{"compound": "Sc3Au3Sb4", "space_group": "I-43d, cubic", "method": "DFT (r2SCAN)", "∂Eg/∂p [meV/GPa]": -1.7, "theoretical change in band gap per unit volumetric strain [eV]": 0.15, "theoretical change in the smallest direct energy gap per unit volumetric strain [eV]": -1.18, "bulk modulus [GPa]": 90.4}
{"compound": "PdTeO4", "space_group": "P21/c, monoclinic", "method": "DFT (r2SCAN)", "∂Eg/∂p [meV/GPa]": 2.4, "theoretical change in band gap per unit volumetric strain [eV]": -0.38, "theoretical change in the smallest direct energy gap per unit volumetric strain [eV]": -0.09, "d ln μ/d ln V of the magnetic moment μ": 0.29, "bulk modulus [GPa]": 159}
{"compound": "CaLaFeWO6", "space_group": "P1, triclinic", "method": "r2SCAN+U", "∂Eg/∂p [meV/GPa]": -10.9, "theoretical change in band gap per unit volumetric strain [eV]": 1.64, "theoretical change in the smallest direct energy gap per unit volumetric strain [eV]": 2.24, "d ln μ/d ln V of the magnetic moment μ": 0.13, "bulk modulus [GPa]": 150}
{"compound": "K2MnSe2", "space_group": "Ibam, orthorhombic", "method": "r2SCAN+rVV10", "∂Eg/∂p [meV/GPa]": 141, "theoretical change in band gap per unit volumetric strain [eV]": -3.66, "theoretical change in the smallest direct energy gap per unit volumetric strain [eV]": -3.34, "d ln μ/d ln V of the magnetic moment μ": 0.13, "bulk modulus [GPa]": 26.0}
{"compound": "YAsTe", "space_group": "Pnma, orthorhombic", "method": "r2SCAN+rVV10", "∂Eg/∂p [meV/GPa]": 1.1, "theoretical change in band gap per unit volumetric strain [eV]": -0.08, "theoretical change in the smallest direct energy gap per unit volumetric strain [eV]": -0.55, "bulk modulus [GPa]": 71.3}
{"compound": "ZnC8O4F4·4H2O", "space_group": "P-1, triclinic", "method": "r2SCAN+rVV10", "∂Eg/∂p [meV/GPa]": -129, "theoretical change in band gap per unit volumetric strain [eV]": 2.96, "theoretical change in the smallest direct energy gap per unit volumetric strain [eV]": 2.96, "bulk modulus [GPa]": 22.9}
{"compound": "Y3BiO6", "space_group": "R-3, rhombohedral", "method": "DFT (r2SCAN)", "∂Eg/∂p [meV/GPa]": 0.0, "theoretical change in band gap per unit volumetric strain [eV]": 0.00, "theoretical change in the smallest direct energy gap per unit volumetric strain [eV]": -0.10, "bulk modulus [GPa]": 141}
{"compound": "Hf2ON2", "space_group": "P1", "method": "DFT (r2SCAN)", "∂Eg/∂p [meV/GPa]": -3.5, "theoretical change in band gap per unit volumetric strain [eV]": 0.80, "theoretical change in the smallest direct energy gap per unit volumetric strain [eV]": 0.80, "bulk modulus [GPa]": 226}
{"compound": "LiH2C5O4", "space_group": "P-1, triclinic", "method": "DFT (r2SCAN)", "∂Eg/∂p [meV/GPa]": -168, "theoretical change in band gap per unit volumetric strain [eV]": 1.98, "theoretical change in the smallest direct energy gap per unit volumetric strain [eV]": 1.52, "bulk modulus [GPa]": 11.8}
{"compound": "monoclinic europium orthoniobate", "method": "DFT (r2SCAN)", "∂Eg/∂p [meV/GPa]": 18.3, "theoretical change in band gap per unit volumetric strain [eV]": -2.44, "d ln μ/d ln V of the magnetic moment μ": 0.11, "bulk modulus [GPa]": 133}
{"compound": "cobalt carbonate", "space_group": "Cmcm, orthorhombic", "experiment": "CoCO3 (R-3c): bulk modulus 125 GPa", "method": "r2SCAN+U", "∂Eg/∂p [meV/GPa]": -0.9, "theoretical change in band gap per unit volumetric strain [eV]": 0.10, "theoretical change in the smallest direct energy gap per unit volumetric strain [eV]": 0.01, "d ln μ/d ln V of the magnetic moment μ": 0.05, "bulk modulus [GPa]": 116}
{"compound": "MgMnSc4S8", "space_group": "R3m", "method": "DFT (r2SCAN)", "∂Eg/∂p [meV/GPa]": -41.7, "theoretical change in band gap per unit volumetric strain [eV]": 3.15, "theoretical change in the smallest direct energy gap per unit volumetric strain [eV]": 3.02, "d ln μ/d ln V of the magnetic moment μ": 0.05, "bulk modulus [GPa]": 75.5}
{"compound": "CuRhS2", "space_group": "R3m, rhombohedral", "method": "DFT (r2SCAN)", "∂Eg/∂p [meV/GPa]": -7.1, "theoretical change in band gap per unit volumetric strain [eV]": 0.84, "theoretical change in the smallest direct energy gap per unit volumetric strain [eV]": -1.91, "bulk modulus [GPa]": 118}
{"compound": "AlC3NH8Cl2", "space_group": "P-1, triclinic", "method": "r2SCAN+rVV10", "∂Eg/∂p [meV/GPa]": 88.4, "theoretical change in band gap per unit volumetric strain [eV]": -0.98, "theoretical change in the smallest direct energy gap per unit volumetric strain [eV]": -0.57, "bulk modulus [GPa]": 11.1}
{"compound": "LiTaO2", "space_group": "P63/mmc", "method": "DFT (r2SCAN)", "∂Eg/∂p [meV/GPa]": 4.7, "theoretical change in band gap per unit volumetric strain [eV]": -0.78, "theoretical change in the smallest direct energy gap per unit volumetric strain [eV]": -0.78, "bulk modulus [GPa]": 165}
{"compound": "K2OsO2Cl4", "space_group": "I4/mmm, tetragonal", "method": "DFT (r2SCAN)", "∂Eg/∂p [meV/GPa]": -66.2, "theoretical change in band gap per unit volumetric strain [eV]": 0.96, "theoretical change in the smallest direct energy gap per unit volumetric strain [eV]": 0.96, "bulk modulus [GPa]": 14.5}
{"compound": "ScCrAsO6", "space_group": "P42nm, tetragonal", "method": "r2SCAN+U", "∂Eg/∂p [meV/GPa]": 17.7, "theoretical change in band gap per unit volumetric strain [eV]": -3.95, "theoretical change in the smallest direct energy gap per unit volumetric strain [eV]": -3.96, "d ln μ/d ln V of the magnetic moment μ": 0.98, "bulk modulus [GPa]": 224}
{"compound": "Mg2Al2Te5", "space_group": "P-3m1, trigonal", "method": "r2SCAN+rVV10", "∂Eg/∂p [meV/GPa]": -62.5, "theoretical change in band gap per unit volumetric strain [eV]": 1.90, "theoretical change in the smallest direct energy gap per unit volumetric strain [eV]": -3.25, "bulk modulus [GPa]": 30.4}
{"compound": "Mg5Ni3O8", "space_group": "R-3m, rhombohedral", "method": "r2SCAN+U", "∂Eg/∂p [meV/GPa]": 8.1, "theoretical change in band gap per unit volumetric strain [eV]": -1.49, "theoretical change in the smallest direct energy gap per unit volumetric strain [eV]": -1.61, "d ln μ/d ln V of the magnetic moment μ": 0.00, "bulk modulus [GPa]": 183}
{"compound": "Rb2CoF4", "space_group": "I4/mmm", "method": "r2SCAN+U", "∂Eg/∂p [meV/GPa]": -11.8, "theoretical change in band gap per unit volumetric strain [eV]": 0.56, "theoretical change in the smallest direct energy gap per unit volumetric strain [eV]": 0.50, "d ln μ/d ln V of the magnetic moment μ": 0.03, "bulk modulus [GPa]": 47.2}
{"compound": "LiCdGaF6", "space_group": "P-31c, trigonal", "method": "DFT (r2SCAN)", "∂Eg/∂p [meV/GPa]": 32.9, "theoretical change in band gap per unit volumetric strain [eV]": -2.63, "theoretical change in the smallest direct energy gap per unit volumetric strain [eV]": -2.57, "bulk modulus [GPa]": 80.1}
{"compound": "AgPdGaO4", "space_group": "Imma, orthorhombic", "method": "DFT (r2SCAN)", "∂Eg/∂p [meV/GPa]": -0.8, "theoretical change in band gap per unit volumetric strain [eV]": 0.13, "theoretical change in the smallest direct energy gap per unit volumetric strain [eV]": -1.39, "bulk modulus [GPa]": 162}
{"compound": "CsIn3O5", "space_group": "Pnma, orthorhombic", "method": "DFT (r2SCAN)", "∂Eg/∂p [meV/GPa]": 42.0, "theoretical change in band gap per unit volumetric strain [eV]": -3.59, "bulk modulus [GPa]": 85.4}
{"compound": "LiWF6", "space_group": "P-1, triclinic", "method": "r2SCAN+U", "∂Eg/∂p [meV/GPa]": -36.7, "theoretical change in band gap per unit volumetric strain [eV]": 0.51, "theoretical change in the smallest direct energy gap per unit volumetric strain [eV]": -0.03, "d ln μ/d ln V of the magnetic moment μ": 0.01, "bulk modulus [GPa]": 13.8}
{"compound": "CoMo2S4", "space_group": "C2/c, monoclinic", "method": "DFT (r2SCAN)", "∂Eg/∂p [meV/GPa]": -10.6, "theoretical change in band gap per unit volumetric strain [eV]": 1.06, "theoretical change in the smallest direct energy gap per unit volumetric strain [eV]": 0.04, "d ln μ/d ln V of the magnetic moment μ": 0.83, "bulk modulus [GPa]": 100}
{"compound": "CoWO3F2", "space_group": "Cmcm, orthorhombic", "method": "r2SCAN+U", "∂Eg/∂p [meV/GPa]": -21.8, "theoretical change in band gap per unit volumetric strain [eV]": 2.24, "theoretical change in the smallest direct energy gap per unit volumetric strain [eV]": 2.28, "d ln μ/d ln V of the magnetic moment μ": 0.03, "bulk modulus [GPa]": 103}
{"compound": "Ba3AlSb3", "space_group": "Cmce, orthorhombic", "method": "r2SCAN+rVV10", "∂Eg/∂p [meV/GPa]": -37.3, "theoretical change in band gap per unit volumetric strain [eV]": 1.29, "theoretical change in the smallest direct energy gap per unit volumetric strain [eV]": 1.29, "bulk modulus [GPa]": 34.5}
{"compound": "ZnGeTeO6", "space_group": "P312", "method": "DFT (r2SCAN)", "∂Eg/∂p [meV/GPa]": 40.0, "theoretical change in band gap per unit volumetric strain [eV]": -5.77, "theoretical change in the smallest direct energy gap per unit volumetric strain [eV]": -5.23, "bulk modulus [GPa]": 144}
{"compound": "zinc-blende MgSe", "space_group": "F-43m", "experiment": "MgSe (Fm-3m): bulk modulus 62.8 GPa (powder, energy-dispersive X-ray diffraction under pressure)", "method": "r2SCAN+rVV10", "∂Eg/∂p [meV/GPa]": 92.7, "theoretical change in band gap per unit volumetric strain [eV]": -4.71, "theoretical change in the smallest direct energy gap per unit volumetric strain [eV]": -4.71, "bulk modulus [GPa]": 50.8}
{"compound": "BaMn(AsO4)2", "space_group": "C2/m, monoclinic", "method": "r2SCAN+U", "∂Eg/∂p [meV/GPa]": 29.3, "theoretical change in band gap per unit volumetric strain [eV]": -1.70, "theoretical change in the smallest direct energy gap per unit volumetric strain [eV]": -1.55, "d ln μ/d ln V of the magnetic moment μ": 0.20, "bulk modulus [GPa]": 57.8}
{"compound": "Ca2ZnN2", "space_group": "I4/mmm, tetragonal", "method": "DFT (r2SCAN)", "∂Eg/∂p [meV/GPa]": -26.2, "theoretical change in band gap per unit volumetric strain [eV]": 2.26, "theoretical change in the smallest direct energy gap per unit volumetric strain [eV]": -0.79, "bulk modulus [GPa]": 86.6}
{"compound": "Ca2Hf3O8", "space_group": "C2/m, monoclinic", "method": "DFT (r2SCAN)", "∂Eg/∂p [meV/GPa]": -2.0, "theoretical change in band gap per unit volumetric strain [eV]": 0.24, "theoretical change in the smallest direct energy gap per unit volumetric strain [eV]": 0.09, "bulk modulus [GPa]": 122}